r2SCAN predicts that SrOs4As12 (Im-3) has a volume of 18.6 Å³ per atom.
r2SCAN gives aluminum trihydride (R-3c) a volume of 8.3 Å³ per atom. Measurements on AlH3 (Pnnm) find a volume of 9.52 Å³/atom (293 K, diffraction).
HSE06 gives monoclinic NaSbS2 (C2/c) a volume of 24.7 Å³ per atom. Measurements on NaSbS2 (P-1) find a volume of 23.95 Å³/atom (diffraction).
r2SCAN gives the lithium thallium oxide LiTlO2 (I41/amd) a volume of 12.0 Å³ per atom.
r2SCAN gives the aluminum tungsten oxide Al2WO6 (P-31m) a volume of 9.3 Å³ per atom.
PBEsol gives LaNi4Be (P-6m2) a volume of 13.3 Å³ per atom.
PBEsol gives the lithium nickel phosphide LiNi2P2 (I4/mmm) a volume of 12.6 Å³ per atom. As measured, it has a volume of 13.04 Å³/atom (diffraction).
r2SCAN gives LiCa2Pd2 (Immm) a volume of 21.4 Å³ per atom.
HSE06+D3 gives ordered In0.5Al0.5Te (I4/mcm) a volume of 28.1 Å³ per atom.
r2SCAN predicts that LaPt2Si2 (P4/nmm) has a volume of 18.3 Å³ per atom.
r2SCAN+rVV10 gives LaAc2In intermetallic (P4/mmm) a volume of 35.7 Å³ per atom.
PBEsol gives Na4PtAu intermetallic (I422) a volume of 23.5 Å³ per atom.
r2SCAN gives the thallium neptunium sulfide TlNp2S6 (Immm) a volume of 25.2 Å³ per atom.
r2SCAN gives Y3Th intermetallic (Pm-3m) a volume of 32.8 Å³ per atom.
r2SCAN+rVV10 predicts that LiNa2O4P (I-42m) has a volume of 12.0 Å³ per atom.
HSE06 predicts that BaInSn intermetallic (P63mc) has a volume of 35.3 Å³ per atom.
r2SCAN predicts that ThCr2Si2-type Co2ScSi2 has a volume of 13.4 Å³ per atom.
r2SCAN predicts that CaNaSbTe3 (Imm2) has a volume of 31.9 Å³ per atom.
PBEsol gives Li6Zr2Pt4Cd3 intermetallic (I4/mmm) a volume of 16.4 Å³ per atom.
PBE0 gives wurtzite BP (P63mc) a volume of 11.6 Å³ per atom. Experiment gives BP (F-43m) a volume of 11.68 Å³/atom (diffraction).
r2SCAN predicts that the barium copper thallium phosphide BaCu7Tl3P16 (P-43n) has a volume of 18.1 Å³ per atom.
r2SCAN predicts that RaZn2 intermetallic (P6/mmm) has a volume of 30.1 Å³ per atom.
r2SCAN gives Li5BaF7 (P31c) a volume of 11.0 Å³ per atom.
PBE gives SrAu2Bi2 intermetallic (P21/m) a volume of 28.9 Å³ per atom.